Simulation summary

NbWMo2S8 in Pmm2 | rev-vdW-DF2 | lattice parameter a 3.211 angstrom | lattice constant b 12.17 angstrom | lattice constant c 5.564 angstrom | mass per unit volume 5.537 g/cm³ | avg. NN distance rNN 2.419 angstrom | shortest bond length from Nb to its first coordination sphere 2.443 angstrom
GeSi3O8 in C2/m, +1.5% biaxial strain parallel to (100) | PBE | lattice parameter a 8.461 angstrom | lattice constant b 5.582 angstrom | lattice constant c 4.364 angstrom | mass per unit volume 4.591 g/cm³ | avg. NN distance rNN 1.804 angstrom | shortest bond length from Si to its first coordination sphere 1.786 angstrom
Ta4CrC5 in R-3m, -1% biaxial strain in the (10-10) plane | PBEsol | lattice parameter a 3.133 angstrom | lattice constant c 36.85 angstrom | mass per unit volume 13.41 g/cm³ | avg. NN distance rNN 2.161 angstrom | shortest bond length from C to its first coordination sphere 2.086 angstrom | longest center-to-vertex distance in the C coordination polyhedron 2.233 angstrom
simple cubic Sb, starting from the Pm-3m structure | PBEsol | lattice parameter a 3.068 angstrom | mass per unit volume 7.003 g/cm³ | avg. NN distance rNN 3.068 angstrom | shortest Sb nearest-neighbor distance 3.068 angstrom [lab value: a = 3.16 Å (diffraction); Sb (grey, R-3m): density 6.69 g/cm³]
SnGe2SiO8 in C2 | PBEsol | lattice parameter a 7.049 angstrom | lattice constant b 7.016 angstrom | lattice constant c 7.419 angstrom | mass per unit volume 3.802 g/cm³ | avg. NN distance rNN 1.719 angstrom | lattice parameter β (conventional cell) 90.05 deg
Cu3Zn2Al5 in Cm, under uniaxial strain of +1.2% in the [001] direction | PBEsol | lattice parameter a 12.07 angstrom | lattice constant b 4.138 angstrom | lattice constant c 7.114 angstrom | mass per unit volume 5.208 g/cm³ | avg. NN distance rNN 2.480 angstrom | shortest bond length from Zn to its first coordination sphere 2.481 angstrom
HfZr4CN4 in R3m, +3% biaxial strain parallel to (0001) | PBE | lattice parameter a 3.360 angstrom | lattice constant c 39.05 angstrom | mass per unit volume 7.980 g/cm³ | avg. NN distance rNN 2.315 angstrom | shortest bond length from Hf to its first coordination sphere 2.291 angstrom | longest center-to-vertex distance in the Hf coordination polyhedron 2.294 angstrom
Hf3TiN4 in Pm-3m | r2SCAN | lattice parameter a 4.460 angstrom | mass per unit volume 11.97 g/cm³ | avg. NN distance rNN 2.230 angstrom | shortest bond length from Hf to its first coordination sphere 2.230 angstrom | longest center-to-vertex distance in the Hf coordination polyhedron 2.230 angstrom